First-principles data

PBEsol run on GaAlN2 (space group P4/mmm), +1.6% biaxial strain in the (001) plane, other dimensions held finished: strain energy = 7.503 meV atom⁻¹, mean in-plane stress (negative in compression) = 8.243 GPa
Stillinger-Weber (force field) run on 4H-ZnSe (space group P63mc), +3.6% biaxial strain in the (0001) plane finished: strain energy = 22.34 meV atom⁻¹, mean in-plane stress (negative in compression) = 4.454 GPa
MACE-MPA-0 (machine-learned potential) run on SnInAu3Co3 (space group Pmm2, no. 25) finished: formation energy per atom = 0.26 eV/atom
PBE run on ordered AlAs0.5Sb0.5 (space group R3m, no. 160) finished: cell volume per atom = 26.7 Å³ per atom
PBEsol run on V6PtPd (space group Pm-3), +0.75% biaxial strain in the (001) plane finished: DOS near E_F (about ±0.2 eV) = 1.410 states/eV per atom, strain energy = 1.984 meV atom⁻¹, mean in-plane stress (negative in compression) = 3.267 GPa
PBE run on SnHfPb2O6 (space group I4/m, no. 87) finished: cell volume per atom = 14.0 Å³ per atom
r2SCAN+D3(BJ) run on S (sulfur) (space group P3221, no. 154), under biaxial strain of +1.5% in the (0001) plane, other dimensions fixed (remark: without LO-TO splitting) finished: highest-frequency Γ mode without LO–TO splitting = 508 cm⁻¹; vs observed: unstrained S (Fddd): highest zone-centre phonon 476.8 cm⁻¹ (vibrational spectroscopy below 20 K)
PBE run on Nb2SrBa3O9 (space group P63/mmc, no. 194), (0001) biaxial strain, ε = -0.75% finished: computed E_g^dir = 3.462 eV
r2SCAN run on rock-salt yttrium monotelluride (space group Fm-3m, no. 225) finished: computed bandgap energy = 0.00 eV; vs observed: band gap 0 eV (a metal, no gap)
HSE06@PBE run on wurtzite zinc telluride finished: computed bandgap energy = 2.23 eV; vs observed: ZnTe (P63mc): band gap 2.3 eV (nanostructure, micro-photoluminescence of single nanowires at room temperature)
PBEsol run on SnZrBa2O6 (space group P4/mmm, no. 123), (001) biaxial strain, ε = +1.2% finished: lowest Γ-point phonon frequency excluding acoustic modes (imaginary reported as negative) = 77.69 cm⁻¹, mean electronic dielectric constant ε_∞ = 4.789, directionally averaged long-wavelength refractive index = 2.188, signed birefringence (n_ε − n_ω) = 0.007
LDA run on HfSiO4 (hafnium silicate) (space group P63mc, no. 186) finished: computed bandgap energy = 4.71 eV; vs observed: HfSiO4 (amorphous): band gap 6.0 eV
LDA run on InAuSe2 (space group P-4m2, no. 115) finished: formation energy per atom = -0.16 eV/atom
r2SCAN run on Ni3Co3Mg2C2 (space group Pmmm, no. 47) finished: DOS near E_F (about ±0.2 eV) = 0.522 states/eV per atom
PBEsol run on CrMoSi2 (space group P21, no. 4), (100) biaxial strain, ε = -0.8% finished: cell volume per atom = 12.9 Å³ per atom
PBE0@PBE run on YTlS2 (space group R-3m, no. 166), same cell size and shape as TlBiS2 finished: computed E_g^dir = 3.722 eV
GFN1-xTB (tight binding) run on ordered Ga0.5Al0.5As (space group P3m1, no. 156), under biaxial strain of +4.5% in the (0001) plane, other dimensions fixed finished: strain energy = 36.05 meV atom⁻¹, mean in-plane stress (negative in compression) = 5.024 GPa
PBEsol run on Ag13Mg3 (space group P4mm, no. 99), (001) biaxial strain, ε = -3% finished: cell volume per atom = 16.5 Å³ per atom
HSE06 run on Ga2MgSiO6 (space group P-6m2, no. 187) finished: computed bandgap energy = 1.83 eV
MACE-MPA-0 (machine-learned potential) run on Zn2AuMn3 (space group Cmmm, no. 65) (remark: without LO-TO splitting) finished: highest-frequency Γ mode without LO–TO splitting = 221 cm⁻¹
mBJ run on SnZrPb2O6 (space group R3m, no. 160) finished: electron band mass = 0.41 m_e
PBE+U run on Mo2MnLiO8 (space group C2/c, no. 15) finished: magnetization M = 0.33 μ_B/atom
PBE+D3(BJ) run on V4SSeTe6, isolated sheet finished: magnetization M = 0.17 μ_B/atom
PBEsol run on ordered Bi2S1.5Te1.5, isolated sheet, in-plane uniaxial ε = +1%, ⊥ shortest lattice translation (remark: doubtful) finished: ionization energy = 5.36 eV
PET-OMAD-S (machine-learned potential) run on TiSi3C4 (space group P3m1, no. 156), uniaxial [11-20] strain of -4.5%, laterally clamped finished: strain energy = 29.03 meV atom⁻¹, uniaxial tensile stress (negative in compression) = -19.67 GPa
SevenNet-0 (machine-learned potential) run on HgLiNa (space group P-6m2, no. 187) finished: compression modulus = 13 GPa
r2SCAN run on InB5AsSb5 (space group Cm, no. 8) finished: cell volume per atom = 19.7 Å³ per atom
PBEsol run on Pd2Ni6GeSi7 (space group Pm), -2.25% uniaxial strain along [010], other dimensions held finished: DOS near E_F (about ±0.4 eV) = 0.287 states/eV per atom, uniaxial tensile stress (negative in compression) = -5.232 GPa
LDA run on NaBr (space group Pm-3m), on the lattice of NaCl finished: computed E_g^dir = 3.558 eV; vs observed: unstrained NaBr (NaCl structure, Fm-3m): band gap 7.5 eV
LDA run on Sn4CuFe6 (space group R-3m, no. 166), at p = 5 GPa finished: DOS near E_F (about ±0.4 eV) = 0.749 states/eV per atom, spin polarization ratio near the Fermi energy = -32.92 %, maximum site-projected spin moment = 1.946 μB
rVV10 run on Ni7PdGe4Si4 (space group Pm, no. 6), under biaxial strain of +2.25% in the (001) plane, other dimensions fixed finished: DOS near E_F (about ±0.4 eV) = 0.348 states/eV per atom
LDA run on MnSc3BC3 (space group Cm, no. 8) finished: DOS near E_F (about ±0.2 eV) = 0.569 states/eV per atom, spin polarization ratio near the Fermi energy = -12.04 %, maximum site-projected spin moment = 1.669 μB